Rh4NbScLi2 in R-3m, #166 was studied in DFT-PBE, where its enthalpy of formation equals -0.54 eV/atom.
NbTa in Pm-3m, #221 was studied in DFT-PBEsol, where its enthalpy of formation equals 0.00 eV/atom.
InScAl2S6 in Cm was studied in DFT (LDA) (remark: doubtful: it includes the strain energy of another functional's geometry), where its enthalpy of formation equals -1.23 eV/atom.
theta-Al2Cu in I4/mcm was studied in DFT-PBEsol, where its enthalpy of formation equals -0.18 eV/atom. Experiment gives it a formation enthalpy of -9.75 kcal/mol (298 K).
SnVS3Se in P3m1, #156 was studied in PBE+D3(BJ), where its enthalpy of formation equals -0.63 eV/atom.
Within DFT-PBEsol, BaCaCd2O4 in P4/mmm is found to have an enthalpy of formation of -1.75 eV/atom.
HfSrO3 in Pnma, #62 was studied in DFT-PBEsol, where its enthalpy of formation equals -3.49 eV/atom. In experiments on it, the formation enthalpy is -1784 kJ/mol (298 K, Kubaschewski's thermochemical tables).
ZnHgCd2S4 in P3m1, #156 (P3m1-ordered, unlike-pair fraction 10%) was studied in DFT-PBEsol, where its enthalpy of formation equals -0.53 eV/atom.